Computed values

DFT (PBEsol) predicts that Sn4S2SeTe (C2/m) has a volume per atom of 26.0 Å^3/atom.
EAM (force field) predicts that CoMo3 intermetallic (Immm) has a volume per atom of 15.0 Å^3/atom.
hybrid DFT (HSE06) gives SrAgBi (I41md) (at 1 GPa) a volume per atom of 31.1 Å^3/atom. When SrAgBi (P63/mmc) at ambient pressure is measured, the volume is 29.10 Å³/atom (diffraction).
PET-OMAD-S (machine-learned potential) gives tin arsenide (Sn3As4) (P-43m) a volume per atom of 27.0 Å^3/atom.
hybrid DFT (HSE06) predicts that WAu intermetallic (Cmme) has a volume per atom of 16.6 Å^3/atom.
DFT (PBEsol) predicts that low quartz (SiO2) (+1% biaxial strain in the (0001) plane) has a volume per atom of 13.1 Å^3/atom. When unstrained SiO2 (P3221) is measured, the volume is 12.55 Å³/atom (diffraction).
MS-B86bl gives CrB-type YGe (-1.2% uniaxial strain along [100]) a volume per atom of 22.6 Å^3/atom.
optB88-vdW gives AlPSnS (P3m1) a volume per atom of 25.0 Å^3/atom.
optB88-vdW predicts that RbLi2PBr6 (R-3) has a volume per atom of 30.0 Å^3/atom.
DFT (PBEsol) gives TiPdSn intermetallic (P63/mmc) a volume per atom of 17.1 Å^3/atom.
hybrid DFT (HSE06) predicts that LiNO2 (Imm2) has a volume per atom of 10.3 Å^3/atom.
SevenNet-l3i5 (machine-learned potential) gives L12 Pt3Ag (Pm-3m) (+0.8% biaxial strain in the (001) plane) a volume per atom of 16.2 Å^3/atom. As measured, unstrained Pt3Ag (Pm-3m) has a volume of 14.83 Å³/atom (diffraction).